Calculated properties

According to r²SCAN+rVV10, averaged at 300 K, 2H-tin disulfide has a mean hole mass of 1.16 mₑ.
According to r²SCAN+U, Li3Hf2V3O10 in P-1 has a shear modulus of 63 GPa and a Young's modulus of 155 GPa.
According to HSE, Mg2Zn3Se5 in #5 has a calculated least direct gap of 2.83 eV, a calculated band gap with spin-orbit coupling of 2.69 eV, a density of 4.35 g/cm³ and an energy above competing phases of 12 meV/atom.
At the r²SCAN level, Ni3InSn2 in P6/mmm shows a calculated band gap of 0.00 eV.
At the r²SCAN+U level, CuMg2V2O8 in P21/c shows a density of 3.95 g/cm³ and an energy above competing phases of 8 meV/atom.
According to HSE, zinc oxysulfate (Zn3O(SO4)2) in #11 has a calculated least direct gap of 5.63 eV.
At the r²SCAN level, La3PbO in #221 shows a bulk modulus of 72 GPa.
According to r²SCAN, from the optical spectrum, Zr5C4 in #166 has a plasma energy of the free electrons of 2.61 eV.
According to revTPSS, BaAg3Al5 in #63 has an energy of formation of -0.15 eV per atom.
At the r²SCAN level, HoNiC2 in #38 shows an energy of formation of -0.47 eV per atom.
According to Boltzmann equation in r²SCAN, FeB2 in Pnma has a share of the lattice thermal conductivity that is tunnelling between modes at 300 K by the Boltzmann equation in r2SCAN of 0.40 %, a ratio of the best direction's lattice thermal conductivity to the worst's at 300 K by the Boltzmann equation in r2SCAN of 1.13, a lattice thermal conductivity in its worst direction at 300 K by the Boltzmann equation in r2SCAN of 50.64 W/(m K), a mean width of the phonons, as a share of their frequency, at 300 K by the Boltzmann equation in r2SCAN of 0.40 %, a mean lattice thermal conductivity at 300 K by the Boltzmann equation in r2SCAN of 53.10 W/(m K) and a mean lattice thermal conductivity in r2SCAN at 300 K in grains of 50 nm of 21.0 W/(m K).
At the r²SCAN level, the (100) surface of HfCu4Cd in F-43m shows a surface energy of 1.96 J/m².
At the r²SCAN level, MgGa2Te4 in I-4 shows a lattice thermal conductivity in its best direction at 300 K by the Boltzmann equation in r2SCAN of 5.55 W/(m K).
According to r²SCAN, for the best-conducting or the mean polarisation, NdIrSi3 in I4mm (remark: above a zero of ε1 at 0.70 eV that is too damped to count) has an energy of the lowest plasmon for the best-conducting or the mean polarisation of 17.39 eV.
At the anisotropic Eliashberg theory in r²SCAN level, HoScOs in #62 shows a superconducting temperature by anisotropic Eliashberg theory in r2SCAN of 0.0 K.
At the r²SCAN level, SrBi3O6 in #148 shows an energy of formation of -1.53 eV per atom.
According to r²SCAN+rVV10, ramsdellite titanium dioxide in #62 has a shear modulus of 62 GPa and a Young's modulus of 152 GPa. In experiments on TiO2 (P42/mnm), the Young's modulus is 273 GPa (density 4200 kg/m3, read from graph). In experiments on TiO2 (phase not stated), the shear modulus is 115 GPa.
According to r²SCAN, from the optical spectrum, La3Pd4Zn7 in #12 has a plasma energy of the free electrons of 3.56 eV.
At the derived from displacements and Berry phases for the dielectric response (r²SCAN+U) level, MnFeGaO4 in #74 shows a mean frequency of the polar vibrations of 342 cm⁻¹.
At the the Boltzmann equation for a metal (r²SCAN, scaled by Ziman's formula, with PBEsol's spin-orbit correction) level, ScHfN2 in R-3m (spin-orbit: if heavy) shows a phonon-limited resistivity at 77 K by Ziman's formula in r2SCAN, with any correction for spin-orbit coupling of 0.76 μΩ cm.
According to r²SCAN, Nd2Cu2Cd in #65 (remark: 4f moments left out) has a net moment of 0.00 μB per atom.
At the r²SCAN+U+rVV10 level, Li3As in P63/mmc shows a volume of 15.8 Å³ per atom. Experimentally, it has a volume of 16.27 Å³/atom (diffraction).
At the r²SCAN level, LaGaTe2 in #11 shows a density of 6.43 g/cm³, an energy above competing phases of 39 meV/atom and a cohesive energy of 4.08 eV/atom.
According to TASK, Sr3Sn2O7 in Cmcm has a calculated excess of the least direct gap over the band gap in TASK of 0.14 eV.
At the strained cells' stresses (r²SCAN) level, Na2ZnS2 in #72 shows a longitudinal modulus, as AMSET was given it of 57 GPa.
At the r²SCAN+rVV10 level, La2N2S in #15 shows a net moment of 0.00 μB per atom.
According to r²SCAN, the (310) surface of Nb4NiSi in P4/mcc (no spin) has a work function of 4.04 eV.
At the HSE06 with spin-orbit coupling level, SiNCl in Pca21 shows a spin splitting at the conduction edge in HSE06 of 0.000 meV, a band gap with spin-orbit coupling in HSE06 of 6.88 eV, a share of the valence edge's spins on one axis in HSE06 of 100 %, a spin splitting at the valence edge in HSE06 of 12 meV, a linear coefficient of the valence edge's spin splitting in HSE06 of 0.11 eV Å and a linear coefficient of the conduction edge's spin splitting in HSE06 of 0.00 eV Å.
According to r²SCAN, the (10-13) facet of BaGaGe in #194 has a surface energy of 0.61 J/m².
According to AMSET without the carriers' screening of phonons (r²SCAN's bands fitted to HSE06's, with spin-orbit coupling), Mg2ZnS3 in #9 has a share of polar phonons in the pure crystal's scattering of holes at 600 K of 88 %, a ratio of the best axis's peak power factor with holes at 600 K by AMSET to the worst axis's at that doping of 1.2, a peak power factor with holes at 600 K by AMSET along the best axis of 10.9 μW/(cm K²), a conductivity with 10¹⁹ holes per cm³ at 600 K by AMSET of 5 S/cm and a mobility with 10¹⁹ holes per cm³ at 600 K by AMSET of 3 cm²/(V s).
According to r²SCAN, the (11-20) surface of ZnBe3Te4 in R3m has an ionization potential of 5.49 eV.
According to r²SCAN, AgZnGaTe3 in #122 (temperature: 300) has a lattice thermal conductivity in its best direction at 300 K by the Boltzmann equation in r2SCAN of 2.84 W/(m K), a mean lattice thermal conductivity with one isotope of each element at 300 K by the Boltzmann equation in r2SCAN of 2.67 W/(m K), a share of the heat-carrying phonons' scattering that is by four-phonon collisions at 300 K by the Boltzmann equation in r2SCAN of 18.2 %, a free path beyond which half of the heat is carried at 300 K by the Boltzmann equation in r2SCAN of 132.4 nm, a lattice thermal conductivity along a at 300 K by the Boltzmann equation in r2SCAN of 2.84 W/(m K) and a lattice thermal conductivity along b at 300 K by the Boltzmann equation in r2SCAN of 2.84 W/(m K).